Simulation summary

r²SCAN+rVV10 gives KAg3S2 [C2/m] a V/N of 21.6 Å3/atom.

HSEsol gives zinc telluride (ZnTe) [P42/mnm] a V/N of 29.5 Å3/atom. In the lab, ZnTe (F-43m) shows a volume of 28.22 Å³/atom (diffraction).

r²SCAN+rVV10 predicts that IInTe [P21/c] has a V/N of 39.0 Å3/atom. In experiments on it, the volume is 38.96 Å³/atom (diffraction).

DFT-PBE predicts that Bi3CaCs2 [P63/mmc] has a V/N of 41.5 Å3/atom.

r²SCAN+D4 predicts that mercuric bromide (HgBr2) [C2/m] has a V/N of 32.9 Å3/atom. Measurements on HgBr2 (Cmc21) find a volume of 32.73 Å³/atom (diffraction).

hybrid DFT (HSE06) predicts that T′-La2CuO4 [I4/mmm] has a V/N of 14.3 Å3/atom. Measurements on La2CuO4 (Cmce) find a volume of 13.63 Å³/atom (diffraction).

DFT-PBE gives Ba4Fe3GeO12 [Im-3] a V/N of 12.7 Å3/atom.

DFT-PBE gives CoF6LiPd [P-31c] a V/N of 11.5 Å3/atom.